Simulation summary

r²SCAN+rVV10 run on PtPbBaO₃ (#12) finished: calculated band gap Eg = 0.3 eV
HSE run on HfNbAs (P4/nmm) finished: calculated band gap Eg = 0.0 eV
HSE run on Mg₇Se₂Te₅ (#160), [11-20]–[0001] shear strain: +1.8% finished: calculated band gap Eg = 2.7 eV
r²SCAN run on Zn₂AuMg (#139), lattice fixed to that of MgPdZn₂ finished: calculated band gap Eg = 0.0 eV
GW (G0W0 from HSE06) run on Pb2Hg4Se3S3 (P1), +3% biaxial strain in the (001) plane, other dimensions held finished: calculated band gap Eg = 2.2 eV
r²SCAN run on ZnMoO4 (P2/c), +1.5% uniaxial strain along [001] finished: calculated band gap Eg = 2.5 eV [expt.: ZnMoO4 (P2/c): optical gap 3.17 eV (at an unstated temperature, by optical absorption, on a powder of microcrystals)]
r²SCAN+D3(BJ)-ATM run on CuRb₃I₂ (#71), (001) biaxial strain, ε = +1% finished: calculated band gap Eg = 2.7 eV
GGA-PBEsol run on Pb₅C₂Ge₂Sn (#160) finished: calculated band gap Eg = 0.0 eV